[PBE] MoOs [P-6m2], (11-20) surface, 6.9 Å film: work function = 3.84 eV
[r2SCAN] Ga2AlSb3 [No. 6], Pb dopant on a Ga site (PbGa) (site 2 of 4), substitution level 1/8: lattice constant a = 7.632 Å, lattice constant b = 4.405 Å, lattice constant c = 10.74 Å, mean distance from the doped site to its 4 nearest neighbours = 2.912 Å, change in volume per atom = 3.487 %
[PBE] HfTiC2 [No. 59], (010) surface, 9.1 Å thick layer: calculated band gap = 0.00 eV
[rev-vdW-DF2] gallium antimonide, (100) film, slab thickness of about 11 Å: lattice constant a = 3.085 Å, lattice constant b = 5.440 Å, mean distance to the nearest neighbour = 2.864 Å, height between the outermost atoms = 9.368 Å
[HSE06] zinc-blende SiGe, (110) surface, slab thickness 5.9 Å, H-passivated: calculated smallest direct gap = 2.217 eV
[PBEsol] AuAg3, (0001) film, slab thickness of about 7 Å: work function = 4.77 eV
[PBEsol] SnGe2S3 [No. 156], (11-20) surface, 7.7 Å thick layer: electron affinity = 3.91 eV
[SevenNet-0 (machine-learned potential)] omega-Zr [P6/mmm], (0001) surface, 14.5 Å film: surface energy = 1.61 J/m2; vs lab value: Zr (α (hcp), P63/mmc): mean surface energy 1.9 J/m²
[r2SCAN] Pb4SnTe5 [No. 166], (11-20) surface, 6.8 Å thick layer: mean distance to the nearest neighbour = 3.084 Å, distance between the film's outermost nuclei = 4.531 Å, shortest distance between two atoms = 3.009 Å
[PBE+D3(BJ)] NbMoSe4 [No. 164], neutral Se vacancy (VSe) (site 1 of 4), 36 atoms per supercell: mean outward shift of the defect site's first shell of neighbours = 0.136 Å, largest shift of a host atom = 0.235 Å
[SevenNet-l3i5 (machine-learned potential)] zinc rhodium oxide spinel: volume = 11.6 Å³/atom; vs lab value: volume 11.12 Å³/atom (diffraction)
[rev-vdW-DF2] Ti2Te2P [No. 166]: volume = 21.8 Å³/atom
[PBEsol] HfZrN2 [No. 164], neutral Hf vacancy (VHf), pure-element reservoirs, 32-atom supercell: formation energy = 4.50 eV
[PBEsol] CdAs [No. 61], (010) surface, 11.7 Å thick layer: calculated smallest direct gap = 0.527 eV
[PBEsol] GeSi3 [No. 146], neutral Ge vacancy (VGe) (site 2 of 3), 24-atom supercell, Si-rich conditions: formation energy = 3.37 eV
[PBE+D3(BJ)] SbAsF6 [No. 6], Ge dopant on an As site (GeAs), substitution level 1/4: lattice constant a = 4.523 Å, lattice constant b = 6.988 Å, lattice constant c = 4.473 Å, mean distance from the doped site to its 3 nearest neighbours = 1.811 Å, change in volume per atom = -1.621 %
[LDA] RuCo5Al6 [No. 123], Mn dopant on a Co site (MnCo) (site 1 of 3), substitution level 1/10: density of states within about 0.4 eV of the Fermi level = 0.533 states/eV per atom, spin polarisation near the Fermi level = -20.76 %, net spin moment of the cell = 1.92 μB, largest spin moment on one atom = 1.830 μB
[RPBE] ScTaNb2Re2 [No. 44]: density of states within about 0.4 eV of the Fermi level = 0.542 states/eV per atom
[PBE] HfPtS2Se2 [No. 44], Bi dopant on a Hf site (BiHf), substitution level 1/4: lattice constant a = 7.599 Å, lattice constant b = 7.476 Å, lattice constant c = 10.16 Å, mean distance from the doped site to its 6 nearest neighbours = 2.812 Å, change in volume per atom = 3.874 %
[rSCAN] Mg3SSe2 [P3m1], (11-20) surface, 4.1 Å film (remark: doubtful: it includes the strain energy of another functional's geometry): surface energy = 0.47 J/m2
[rSCAN] Al2PSb [No. 115], neutral Al-on-P antisite (AlP), pure-element reservoirs, 32-atom supercell (remark: doubtful: it includes the strain energy of another functional's geometry): formation energy = 3.19 eV
[PBE] Ba2HgZnO4 [No. 123], neutral Hg vacancy (VHg), biaxial ε∥ = +2%, (001) plane in the ordered lattice's basis, cell size 32 atoms, μi at pure-element values: formation energy = 1.52 eV
[PBEsol] Zr3TiPt4Si4 [No. 6], Pd dopant on a Pt site (PdPt) (site 4 of 4), substitution level 1/8 (remark: doubtful: the average over energy may be far from the value at the Fermi level itself, and can even change the other way): density of states within about 0.4 eV of the Fermi level = 0.339 states/eV per atom
[PBE+D3(BJ)] zirconium ditelluride [No. 164], sheet, 5 ML: cleavage energy = 0.63 J/m2